Compound	Space group	System	observed	Theory	Result
half-Heusler SnPdTi	F4̄3m	-	-	LDA	formation enthalpy -0.66 eV atom⁻¹
ZrTiTe4	P2/m	+1.8% shear strain between [010] and [100]	-	LDA	strain-induced change in total energy 0.597 meV atom⁻¹; τ 0.387 GPa
HfSiO4	P-421m	-	HfSiO4 (I41/amd): volume 10.73 Å³/atom (diffraction)	r²SCAN	atomic volume 10.1 A^3/atom
SnAu₂MgBa	I4̄m2	-	-	optB86b-vdW	mean density of states in a window of roughly ±0.2 eV centred on EF 0.551 states/eV per atom
ZnSr₂O₂Cl₂	I4/mmm	-	a = 4.07, c = 15.201 Å (powder, 295 K, X-ray diffraction)	r²SCAN	mass per unit volume 4.517 g cm⁻³; ⟨dNN⟩ 2.408 angstrom; lattice parameter a 4.062 angstrom; c-axis length 15.30 angstrom; average Zn-site bond length (4 nearest neighbors) 2.031 angstrom
NbPd2	Immm	-	-	r2SCAN+rVV10	mean density of states in a window of roughly ±0.2 eV centred on EF 0.582 states/eV per atom; mean Fermi velocity ⟨vF⟩ 5.794 10⁵ m/s
Zn₂Mg₂Sr	I4/mmm	-	-	WC	mean density of states in a window of roughly ±0.2 eV centred on EF 0.609 states/eV per atom
1T-VS2	P-3m1	+2.4% uniaxial strain along [11-20], other dimensions held	-	r2SCAN+D3(BJ)	net spin moment 0.33 μB per atom